First-principles data

crystal; symmetry; case; theory; remark; result; observed
selenious anhydride; P41212; -; r2SCAN+D3(BJ)-ATM; -; "orientationally averaged electronic relative permittivity εr,∞ 4.564; static refractive index n(0) averaged over directions 2.136; birefringence (ne − no) 0.114"; SeO2 (P42/mbc): refractive index = 1.76 (at 589 nm), size of the birefringence = 0.03 (at 589 nm)
PdAl6Ge2; P-62m; -; LDA; -; average volume per atom 16 A^3/atom; -
TaNb2W3; P4/mmm; -; r2SCAN; -; density of electronic states g(E) within roughly 0.2 eV on either side of the Fermi level 0.692 states/eV per atom; -
ordered GaP0.8Sb0.2; Imm2; -0.5% (100) biaxial strain; PET-MAD-S 1.6 (machine-learned potential); without LO-TO splitting; top zone-centre optical mode 379 cm-1; -
LuZrZnCd; I4/mmm; -; r2SCAN+SOC; -; formation energy per atom -0.2 eV per atom; -
BaSr2CaS4; Cmmm; -; PBEsol; -; formation energy per atom -2.2 eV per atom; -
ZnSiPAs; Cc; -; PBEsol+D3(BJ); -; hole effective mass mh* harmonically averaged over directions 0.210 m0; -
BaMgAsBr; P4/nmm; -; LDA; doubtful; "orientationally averaged electronic relative permittivity εr,∞ 7.376; static refractive index n(0) averaged over directions 2.716"; -
Y3SiC; Pm-3m; -; AM05; -; average volume per atom 21 A^3/atom; -
SrPb2Te3; P-3m1; -; PBEsol; -; ΘD (elastic) 184.8 K; -
Na2BiInTe4; P2/m; -; PBEsol; without LO-TO splitting; top zone-centre optical mode 156 cm-1; -
Ga3SiCN3; Pm; -; r2SCAN; -; formation energy per atom -0.6 eV per atom; -
Cs2SrSnCl6; Fm-3m; -; PBEsol; -; minimum optical phonon frequency ω_min at the Γ point (imaginary modes negative) -49.87 cm-1; -
LiLaScCd; F-43m; -; rSCAN; -; "density of electronic states g(E) within roughly 0.2 eV on either side of the Fermi level 1.283 states/eV per atom; mean carrier speed at the Fermi energy 2.357 10⁵ m/s"; -
CaNiSi2; C2/m; -; rVV10; -; density of electronic states g(E) within roughly 0.4 eV on either side of the Fermi level 0.333 states/eV per atom; -
Mo5As2P3; P-6m2; -; PET-OMat-S (machine-learned potential); -; average volume per atom 15 A^3/atom; -
MgSc2Se; R-3m; -; PBEsol; -; "minimum optical phonon frequency ω_min at the Γ point (imaginary modes negative) 144.9 cm-1; ρab (phonon-limited, 300 K) 35.74 μΩ cm; c-axis resistivity due to electron-phonon scattering at room temperature 35.44 μΩ cm; e-ph coupling constant 0.257; average distance an electron travels between collisions at room temperature 6.016 nm"; -
Sr2Ru4Si2AsP; Amm2; uniaxial strain ∥ [010]: -3%; HSE06; -; average volume per atom 18 A^3/atom; -
ordered Ga0.2Al0.8P; I-4; +1% (110) biaxial strain; r2SCAN; -; "unit cell dimension c 5.529 Å; crystallographic density Dx 2.660 g/cm³; average nearest-neighbour interatomic distance 2.376 Å; minimum first-shell coordination distance d_min of P 2.376 Å; maximum distance from P to its first-shell neighbors 2.385 Å; (110) out-of-plane strain -0.749 %"; -
cadmium silicon diphosphide chalcopyrite; -; +2% (100) biaxial strain; r2SCAN; -; ε(0) 12; -
TaPd; P4/nmm; -; r2SCAN; -; "density of electronic states g(E) within roughly 0.2 eV on either side of the Fermi level 0.507 states/eV per atom; mean carrier speed at the Fermi energy 5.090 10⁵ m/s; shear modulus (VRH average) 72.29 GPa; Young's modulus (Voigt–Reuss–Hill average) 195.6 GPa; c11 272.4 GPa; c12 229.3 GPa"; -
two-layer pseudowollastonite (monocalcium silicate); -; -1% (001) biaxial strain; r2SCAN; -; "a-axis lattice constant 11.69 Å; b-axis length 6.777 Å; unit cell dimension c 10.58 Å; crystallographic density Dx 2.957 g/cm³; average nearest-neighbour interatomic distance 1.740 Å; minimum first-shell coordination distance d_min of O 1.586 Å"; unstrained CaSiO3 (pseudowollastonite, C2/c): density = 2.9 g/cm³
ordered Sn0.125Si0.875; P-4m2; under biaxial strain of +1% in the (001) plane, other dimensions fixed; HSE12s; -; computed lowest direct bandgap 0.863 eV; -
MoSSe; Pnma; -; HSE06; -; computed bandgap 0.0 eV; MoSSe (Janus 1H monolayer, P3m1): optical gap = 1.75 eV (monolayer, 77 K, photoluminescence)
ordered W0.25Mo0.75; Immm; using the TiMo3 cell parameters; HSE06; -; minimum optical phonon frequency ω_min at the Γ point (imaginary modes negative) 134.4 cm-1; -
Hf2SnPtSe8; P3m1; using the Hf2SnPtS8 cell parameters; rVV10; -; density of electronic states g(E) within roughly 0.4 eV on either side of the Fermi level 0.188 states/eV per atom; -
Ca3Sn2PbSe6; C2/m; -; PBEsol; -; average volume per atom 26 A^3/atom; -
AuCuCl6; R-3; -; PET-MAD-S 1.6 (machine-learned potential); -; bulk modulus K 28 GPa; -
In4GaSb5; Imm2; +1.2% biaxial strain in the (001) plane; PET-OMAD-S (machine-learned potential); -; minimum optical phonon frequency ω_min at the Γ point (imaginary modes negative) 35.74 cm-1; -
MgIn2S4; I-42m; on the lattice of MgIn2Se4; r2SCAN; -; ε(0) 8; -
Ba2CaO3; C2/c; -; PBEsol; without LO-TO splitting; top zone-centre optical mode 552 cm-1; -
Nb3SeTe8; C2/m; -; r2SCAN+D3(BJ); without LO-TO splitting; top zone-centre optical mode 241 cm-1; -